Calculated properties

orthorhombic K2Te3 (space group Pnma) (applied [010]–[001] shear of +1.2%) was studied in PBE0, where its computed E_g^dir equals 2.275 eV. monoclinic Cd4SiS6 (space group Cc) was studied in HSE06, where its computed E_g^dir equals 2.686 eV. In experiments on Cd4SiS6 (Cc), the band gap is 2.75 eV (monoclinic). Within PBE0, Cd2ZnTe3 (space group Imm2) (-0.75% uniaxial strain along [001]) is found to have a computed E_g^dir of 2.367 eV. Within PBEsol, trigonal AlGa2N3 (space group P3m1) is found to have a computed E_g^dir of 2.303 eV. When AlGa2N3 (alloy, P63mc) is measured, the band gap is 4.09 eV (film, photoluminescence peak). monoclinic Pt2TiHfS8 (space group C2/m) was studied in r2SCAN, where its computed E_g^dir equals 0.892 eV. Within GW (G0W0 from PBEsol), GeSnSSe (space group R3m) (remark: doubtful: the gap is so narrow that the bands may be crossed or inverted) is found to have a computed E_g^dir of 0.115 eV. Within PBE, rhombohedral ZnS (space group R3m) (applied [11-20]–[0001] shear of +3%) is found to have a computed E_g^dir of 1.996 eV. Measurements on unstrained ZnS (zincblende, F-43m) find a band gap of 3.68 eV (300 K). Within r2SCAN, monoclinic SiGe (space group Cm) is found to have a computed E_g^dir of 1.250 eV. Within GW (G0W0 from PBE), zinc-blende GaN (space group F-43m) (+2.25% uniaxial strain along [001], other dimensions held) is found to have a computed E_g^dir of 2.183 eV. Experiment gives unstrained GaN (zincblende, F-43m) a band gap of 3.3 eV (extrapolated to 0 K). trigonal CaB2I8 (space group P-3m1) was studied in PBE+D3(BJ), where its computed E_g^dir equals 1.438 eV. Within LDA, orthorhombic TiZrSr2O6 (space group Amm2) (relaxed from the Cm phase) is found to have a computed E_g^dir of 3.158 eV. orthorhombic Sn4S2SeTe (space group Pmm2) was studied in HSE06@PBE (remark: doubtful: the step to a band edge, which was taken from another method's bands, may not hold here), where its computed E_g^dir equals 0.597 eV.